Simulation summary

PBEsol+DMFT predicts that Ru2CoSi (F-43m) has a max. long-lived d moment (PM state) of 1.125 μ_B, a max. d-shell μ_inst of 1.645 μ_B and a mass enhancement m*/m of 2.837.
r2SCAN gives Al7Sb5As2 (R3m) (+2% biaxial strain parallel to (0001), zero out-of-plane strain) an electron effective mass of 0.19 m0.
HSE06 gives In2AlSb3 (Cmmm) (remark: doubtful: it includes the strain energy of another functional's geometry) a heat of formation of 0.03 eV atom⁻¹.
PET-MAD-S 1.6 (machine-learned potential) gives foordite tin niobate (-2.4% uniaxial deformation along [100]) an E_strain of 2.956 meV atom⁻¹ and a uniaxial stress (tension positive) of -3.022 GPa.
PET-OMat-S (machine-learned potential) gives Co2AuSn (P4/mmm) (+2% equibiaxial strain in (100)) (remark: without LO-TO splitting) a highest optical phonon frequency at Γ of 212 cm⁻¹.
HSE06 gives Al5Ga3P6Sb2 (Cm) (remark: doubtful: it includes the strain energy of another functional's geometry) a heat of formation of -0.48 eV atom⁻¹.
HSE06 predicts that Ga2Se2Te (I41md) has an a-axis lattice constant of 7.349 angstrom, a length of lattice vector c of 10.89 angstrom, a volumetric mass density of 4.801 g/cc, an average nearest-neighbor distance of 2.456 angstrom, a minimum distance from Ga to its nearest neighbors of 2.428 angstrom and a longest Ga–X distance (X = first-shell neighbor) of 2.566 angstrom. In experiments on it, a = 7.261, c = 10.72 Å (diffraction).
r2SCAN predicts that chalcopyrite zinc tin phosphide (I-42d) (+1% equibiaxial strain in (110)) has an E_strain of 2.156 meV atom⁻¹ and a mean in-plane stress (negative in compression) of 1.570 GPa.